Calculated properties

In<sub>2</sub>GaAs<sub>2</sub>Sb(100) surface in I-4m2, film 4.3 angstroms in thickness by HSE -> E<sub>vac</sub> − E<sub>VBM</sub> 5.09 eV
MgZrRhIn in F-43m by GGA-PBEsol -> lowest optical-branch frequency at the BZ center (negative for an imaginary mode) 144.2 cm^-1, n<sub>e</sub> − n<sub>o</sub> 0.000
lanthanum dititanate, (110) film, ~12 Å thick, indexed on the ordered crystal's axes, outermost O replaced by S by HISS -> electron affinity 2.68 eV
FeCo<sub>3</sub>Ge(001) surface in Cmcm, film 7.9 angstroms in thickness by HSE03 -> magnetization M 1.64 μB per atom
Co<sub>2</sub>Al<sub>5</sub> in P6<sub>3</sub>/mmc by OFR2 (remark: doubtful: it includes the strain energy of another functional's geometry) -> formation energy per atom -0.46 eV/atom [measured: formation enthalpy -70 kcal/mol, or -0.434 eV/atom (hexagonal)]
NbRh<sub>2</sub>Al<sub>3</sub>(110) surface in P4/mmm, film 10.4 angstroms in thickness by MS-PBEl -> vacuum work function 4.48 eV
BiRhF6 in R-3, Co substituting for Rh, 1 in 4 by r2SCAN+rVV10 -> net spin magnetisation per cell 3.996 μ_B, maximum spin magnetic moment on a single atom 3.093 μ_B
ScGaN2 in Cm, (010) surface, 6.7 Å film by GGA-PBEsol -> E<sub>vac</sub> − E<sub>VBM</sub> 4.28 eV
In<sub>3</sub>Al<sub>3</sub>As<sub>4</sub>Sb<sub>2</sub> in Cm, neutral Sb interstitial, 36 atoms per supercell, pure elements as reference by LDA (remark: doubtful: it includes the strain energy of another functional's geometry) -> defect formation enthalpy ΔH<sub>f</sub> 2.42 eV
MgBe2N2 in P-3m1, (10-11) surface, 6.8 Å film by HISS (remark: doubtful: it includes the strain energy of another functional's geometry) -> E<sub>surf</sub> 1.24 J/m^2
ordered Mg<sub>0.25</sub>Zn<sub>0.75</sub>Te in Amm2 by HSE -> calculated width of the largest electronic gap close to E<sub>F</sub> 2.174 eV, calculated gap between the highest occupied and lowest unoccupied levels 2.174 eV [measured: Mg0.25Zn0.75Te (alloy, F-43m): band gap 2.4 eV (UV-vis-NIR transmittance)]
CaZn3Ga in I4mm, (100) surface, 8.3 Å film by r²SCAN -> D(E) averaged from about 0.2 eV below to about 0.2 eV above E<sub>F</sub> 0.373 states/eV per atom
titanium(IV) sulfide in I4<sub>1</sub>/amd, Mn-on-Ti substitution, 1 in every 8 substituted by HSE (remark: doubtful: the moment doesn't fit the electron count, so bands are partly filled on this k-mesh) -> calculated gap between the highest occupied and lowest unoccupied levels 0.000 eV, net spin magnetisation per cell 2.5 μ_B, maximum spin magnetic moment on a single atom 3.225 μ_B
WSSe in Pm, sheet, 4 layers by LDA -> electron effective mass 0.45 m_0
TiRu2Ni2Al3 in Cm, Sc substituting for Ti, 1 in 4 by rMS-RPBEl (remark: doubtful: it includes the strain energy of another functional's geometry) -> substitutional energy 0.40 eV
WMo<sub>2</sub>Ge<sub>6</sub>(010) surface in Immm, film 4.1 angstroms in thickness by r2SCAN+SOC -> vacuum work function 4.61 eV
LaIrCoSi<sub>2</sub> in I-4m2, neutral Co vacancy defect, cell size N<sub>atoms</sub> = 25 by GGA-PBEsol -> D(E) averaged from about 0.4 eV below to about 0.4 eV above E<sub>F</sub> 0.539 states/eV per atom
Ti<sub>3</sub>Ge<sub>2</sub> in P4/mbm, neutral Ti vacancy defect (4-fold site), cell size N<sub>atoms</sub> = 30 by GGA-PBEsol -> D(E) averaged from about 0.4 eV below to about 0.4 eV above E<sub>F</sub> 0.787 states/eV per atom
Ni<sub>8</sub>Sn<sub>2</sub>Sb(001) surface in Immm, film 16.4 angstroms in thickness by GGA-PBEsol -> D(E) averaged from about 0.2 eV below to about 0.2 eV above E<sub>F</sub> 0.752 states/eV per atom
TaPd in P4/nmm, Mo-on-Ta substitution, 1 in every 16 substituted by HSE -> substitutional energy 1.36 eV
PbMn<sub>2</sub>Cl<sub>6</sub>(11-20) surface in P-31m, film 6.4 angstroms in thickness by r²SCAN -> E<sub>surf</sub> 0.22 J/m^2
Hf<sub>3</sub>VS<sub>2</sub>Se<sub>6</sub> in Cm, sheet, 1L nanosheet by HSE06+D3(BJ) -> magnetization M 0.08 μB per atom
In3PAs2 in P-3m1 by r²SCAN (remark: doubtful) -> D(E) averaged from about 0.2 eV below to about 0.2 eV above E<sub>F</sub> 0.481 states/eV per atom
Ti2Nb4N3 in Cm by rev-vdW-DF2 -> D(E) averaged from about 0.4 eV below to about 0.4 eV above E<sub>F</sub> 0.432 states/eV per atom